HSE06@PBE predicts that Mg3SSeTe (P3m1) (-0.5% uniaxial strain along [11-20]) has a computed bandgap of 2.1 eV. PBE+U predicts that Ba2LaCr3O9 (#5) has a maximum local spin moment of 2.830 μ_B. Experiment gives InS (Pnnm) a formation enthalpy of -138.1 kJ/mol (298.15 K). DFT (PBE) predicts that indium(II) sulfide (#186) has an E_f of -0.3 eV per atom. DFT (PBE) gives rubidium cadmium trifluoride (#221) an electron effective mass m* of 0.43 m_e. DFT (PBE) predicts that Ga6AlN7 (#12) (-0.5% (100) biaxial strain) (remark: doubtful) has a m_h* (harmonic average over directions) of 0.728 m_e. Experimentally, NbN (phase not stated) has a formation enthalpy of -59 kcal/mol (298 K). DFT (PBE) predicts that NbN (Fm-3m) has an E_f of -1.0 eV per atom. DFT (PBEsol) predicts that ordered Ge0.25Si0.75 (#156) has a volume of 21 Å³/atom. DFT (PBE) predicts that InGaPAs (#25) (+1.5% (001) biaxial strain) has a strain energy E_s of 3.000 meV per atom and an avg. in-plane stress (+ = tension) of 1.318 GPa. DFT (PBE) predicts that Ni5CuBi2 (#38) has an electronic DOS in a window of about ±0.2 eV centered on the Fermi energy of 1.013 states/eV per atom. r2SCAN+D3(BJ) gives ordered NbS1.25Se0.75 (#156) a unit cell dimension a of 3.376 Å, a unit-cell edge length c of 24.90 Å, a theoretical density of 5.194 g/cm^3, a mean nearest-neighbour (NN) spacing of 2.512 Å, a shortest Nb–neighbor distance in the first coordination shell of 2.463 Å and a first-shell Nb bond distance (max.) of 2.597 Å. PET-OMAD-S+D3(BJ) (machine-learned potential) gives HgZnSTe (#156) a softest optical mode frequency at q = 0 (negative if unstable) of 14.69 cm⁻¹. PBE+SOC predicts that ordered CdS0.5Se0.5 (#156) (remark: without LO-TO splitting) has a highest optical phonon frequency at Γ of 246 cm⁻¹. DFT (PBE) gives rock-salt vanadium monocarbide (#225) an electronic DOS in a window of about ±0.2 eV centered on the Fermi energy of 0.579 states/eV per atom and an average Fermi velocity of 4.583 10⁵ m/s. DFT (PBE) predicts that cesium strontium chloride (#1) has a volume of 37 Å³/atom. DFT-LDA gives In2PbGeO4 (#164) (pressurized to 4 GPa) a unit cell dimension a of 3.089 Å, a unit-cell edge length c of 14.38 Å, a theoretical density of 8.018 g/cm^3, a mean nearest-neighbour (NN) spacing of 2.073 Å and an average distance from the In site to its 2 nearest neighbors of 2.406 Å. In the lab, unstrained CuInO2 (R-3m) shows a volume of 13.60 Å³/atom (diffraction). DFT-LDA gives delafossite copper indium oxide (#166) (uniaxial strain ε = -3% along [0001]) a volume of 13 Å³/atom.